| Compound | Symmetry | System | expt. | Method | Remark | Result |
|---|---|---|---|---|---|---|
| ordered W0.5Mo0.5 | Cmmm, orthorhombic | (001) in-plane biaxial strain of +1% | - | DFT (r2SCAN) | doubtful: the k-mesh, or the interpolation on it, may be too coarse | density of states within about 0.2 eV of the Fermi level 0.486 states/eV per atom |
| V3CrO6 | R3m, rhombohedral | - | - | PBEsol+U | - | density of states within about 0.2 eV of the Fermi level 0.501 states/eV per atom |
| W3Ta2N5 | P-6m2, hexagonal | (0001) in-plane biaxial strain of +1.6% | - | TPSS | - | density of states within about 0.2 eV of the Fermi level 0.379 states/eV per atom |
| NiRu3 | Cmc2_1, orthorhombic | -3% strain along [001], no Poisson relaxation | - | DFT-PBE | - | density of states within about 0.2 eV of the Fermi level 1.031 states/eV per atom; energy relative to the unstrained cell 19.27 meV/atom; uniaxial stress, positive in tension -16.52 GPa |
| Sn2NbS5Se | P3m1, trigonal | - | - | r2SCAN+D3(BJ) | - | density of states within about 0.2 eV of the Fermi level 0.277 states/eV per atom |
| MoReO6 | Pmm2, orthorhombic | -4.5% axial strain in the [010] direction | - | DFT-PBE | - | density of states within about 0.2 eV of the Fermi level 0.167 states/eV per atom |
| FeSb2 (iron diantimonide) | Pnnm, orthorhombic | input structure in space group 58, Pnnm | - | DFT-PBEsol | doubtful | density of states within about 0.2 eV of the Fermi level 0.490 states/eV per atom |
| GeSnSSe | Amm2, orthorhombic | at p = 6 GPa | - | DFT-PBEsol | - | density of states within about 0.2 eV of the Fermi level 0.031 states/eV per atom |
| B2 CoGa | Pm-3m | -1.5% biaxial strain in the (001) plane | - | LAK | - | density of states within about 0.2 eV of the Fermi level 0.555 states/eV per atom; mean Fermi velocity 2.594 10⁵ m/s; energy relative to the unstrained cell 3.091 meV/atom; mean in-plane stress, positive in tension -2.880 GPa |
| CdSnSbBi | R3m, rhombohedral | - | - | DFT-PBE | - | density of states within about 0.2 eV of the Fermi level 0.527 states/eV per atom |
| Sn2Mn3Ti3 | P-6m2, hexagonal | - | - | DFT-PBEsol | doubtful | density of states within about 0.2 eV of the Fermi level 1.298 states/eV per atom; spin polarisation near the Fermi level -20.79 %; largest spin moment on one atom 2.542 μB |
| CSi9 | I-4m2 | - | - | DFT (LDA) | doubtful | density of states within about 0.2 eV of the Fermi level 0.038 states/eV per atom |
| AlCu | P3m1, trigonal | lattice fixed to that of AgAl | - | DFT (LDA) | - | density of states within about 0.2 eV of the Fermi level 0.361 states/eV per atom |
| Ag3Cu3Bi2 | Pmm2 | +3% biaxial strain in the (001) plane | - | DFT-PBE | - | density of states within about 0.2 eV of the Fermi level 0.383 states/eV per atom; energy relative to the unstrained cell 3.427 meV/atom; mean in-plane stress, positive in tension 1.279 GPa |
| Ni2Zr3RuSi3 | P3m1, trigonal | - | - | DFT-PBE | doubtful | density of states within about 0.2 eV of the Fermi level 0.249 states/eV per atom |
| Mo2NbTaSe8 | - | two-dimensional (2D) nanosheet, +1.5% in-plane uniaxial strain perpendicular to the shortest lattice vector, other dimensions fixed | - | DFT (r2SCAN) | - | density of states within about 0.2 eV of the Fermi level 0.474 states/eV per atom; energy relative to the unstrained cell 2.333 meV/atom; uniaxial stress, positive in tension 1.521 N/m |
| La3Ag3Si2Ge | P-6 | -1% biaxial strain in the (0001) plane | - | DFT (r2SCAN) | doubtful | density of states within about 0.2 eV of the Fermi level 0.133 states/eV per atom |
| ordered Hf0.5Ti0.5N | Pmmn, orthorhombic | (001) in-plane biaxial strain of +1.5% | - | DFT (r2SCAN) | - | density of states within about 0.2 eV of the Fermi level 0.373 states/eV per atom |
| ZrNbO4 | P4/mmm, tetragonal | +3.6% axial strain in the [110] direction | - | DFT-PBEsol | - | density of states within about 0.2 eV of the Fermi level 0.694 states/eV per atom; energy relative to the unstrained cell 17.24 meV/atom; uniaxial stress, positive in tension 15.03 GPa |
| B2 FeCo | Pm-3m | - | ordered moment 3.05 μB (ordered CsCl type, for Fe, approximate) | DFT-PBEsol | - | density of states within about 0.2 eV of the Fermi level 0.723 states/eV per atom; mean Fermi velocity 3.862 10⁵ m/s; spin polarisation near the Fermi level -55.94 %; largest spin moment on one atom 2.739 μB; Drude plasma energy (mean over directions) 6.373 eV; resistivity times mean free path, ρλ (mean over directions) 7.366 10⁻¹⁶ Ω m² |
| Nb2TiS4Se2 | P-3m1, trigonal | - | - | optB88-vdW | - | density of states within about 0.2 eV of the Fermi level 0.498 states/eV per atom |
| Fe3Co | P4/mmm | - | - | vdW-DF-C09 | - | density of states within about 0.2 eV of the Fermi level 0.614 states/eV per atom; mean Fermi velocity 3.508 10⁵ m/s; spin polarisation near the Fermi level 7.32 %; largest spin moment on one atom 2.539 μB |
| Co4N | Pm-3m | +2.4% uniaxial strain along [111] | Co4N (Pm-3m): ordered moment 1.75 μB (film, for Co, 17 K, polarised neutron reflectivity at 0.5 T) | DFT-PBEsol | - | density of states within about 0.2 eV of the Fermi level 1.346 states/eV per atom; spin polarisation near the Fermi level -78.41 %; largest spin moment on one atom 1.903 μB; energy relative to the unstrained cell 4.005 meV/atom; uniaxial stress, positive in tension 5.376 GPa |
| β-nickel diarsenide | - | +3.6% strain along [010], no Poisson relaxation | - | DFT (LDA) | - | density of states within about 0.2 eV of the Fermi level 0.426 states/eV per atom |
| LaB2 | I4/mmm, tetragonal | - | - | DFT-PBE | - | density of states within about 0.2 eV of the Fermi level 0.557 states/eV per atom; mean Fermi velocity 5.255 10⁵ m/s |
| antiperovskite MgCNi3 | - | - | - | DFT-PBEsol | - | density of states within about 0.2 eV of the Fermi level 0.860 states/eV per atom |
| TeP2 | P63/mmc | - | - | SCAN | - | density of states within about 0.2 eV of the Fermi level 0.526 states/eV per atom |
| VWS2Se2 | - | sheet, +4% uniaxial strain in its plane, at right angles to a shortest lattice vector | - | DFT-PBE | - | density of states within about 0.2 eV of the Fermi level 0.554 states/eV per atom |
| Zr2TiN3 | P-3m1, trigonal | - | - | optB88-vdW | - | density of states within about 0.2 eV of the Fermi level 0.361 states/eV per atom |
| D022 TaAl3 | I4/mmm | - | - | DFT (r2SCAN) | - | density of states within about 0.2 eV of the Fermi level 0.134 states/eV per atom; shear modulus (Hill average) 115.9 GPa; Young's modulus (Hill average) 274.1 GPa; elastic constant C11 271.6 GPa; elastic constant C12 103.1 GPa; elastic constant C13 60.36 GPa |
| BiNbLi2Se6 | R-3, rhombohedral | - | - | DFT-PBEsol | - | density of states within about 0.2 eV of the Fermi level 0.641 states/eV per atom |
| bcc silver | - | - | - | TPSS | - | density of states within about 0.2 eV of the Fermi level 0.270 states/eV per atom; mean Fermi velocity 14.00 10⁵ m/s |